## hcp Zn (space group P63/mmc)
revPBE results
volume per atom: 14 Å³ per atom
experiment: volume 15.21 Å³/atom (diffraction)

## CsAgH4SO5 (space group Cm, no. 8)
MACE-MPA-0 (machine-learned potential) results
volume per atom: 16 Å³ per atom

## InAl2P2As (space group P3m1, no. 156)
PW91 results
volume per atom: 24 Å³ per atom

## Ga3As2Sb (space group I-4m2, no. 119)
SevenNet-l3i5 (machine-learned potential) results
volume per atom: 26 Å³ per atom

## simple cubic tin, R-3m before relaxation
GFN1-xTB (tight binding) results
volume per atom: 24 Å³ per atom
experiment: Sn (I41/amd): volume 27.06 Å³/atom (298 K, diffraction)

## Ca2ZrPbO6 (space group P4/mmm, no. 123)
TPSS results
volume per atom: 15 Å³ per atom

## Bi2O2Se (bismuth oxyselenide) (space group I4/mmm, no. 139)
AM05 results
volume per atom: 18 Å³ per atom
experiment: volume 18.49 Å³/atom (diffraction)

## hexagonal tungsten carbide
DFT-PBE results
volume per atom: 10 Å³ per atom
experiment: volume 10.38 Å³/atom (300 K, diffraction)

## Sc2HfO5 (space group Cmc21, no. 36), -2.4% [100] uniaxial strain
MACE-MPA-0 (machine-learned potential) results
volume per atom: 14 Å³ per atom

## Na2TaNbO6 (space group R-3, no. 148)
MACE-MPA-0+D3(BJ) (machine-learned potential) results
volume per atom: 12 Å³ per atom

## AgCuPdSb (space group F-43m, no. 216)
PET-MAD-S 1.6 (machine-learned potential) results
volume per atom: 17 Å³ per atom

## MgCdZn4O6 (space group P3m1)
DFT-PBE results
volume per atom: 13 Å³ per atom

## FeCoB (space group Ima2), -3% biaxial strain in the (001) plane
PET-OMat-S (machine-learned potential) results
volume per atom: 9 Å³ per atom

## ZnS (zinc sulfide) (space group P63mc, no. 186), starting from P63mc structure 1
DFT-PBEsol results
volume per atom: 19 Å³ per atom
experiment: volume 19.78 Å³/atom (16-layer polytype, diffraction)

## Cd4SeTe3 (space group Pmm2)
AM05 results
volume per atom: 33 Å³ per atom

## TaNbP2 (space group Pc), Pc order with 38% unlike pairs
DFT-PBEsol results
volume per atom: 15 Å³ per atom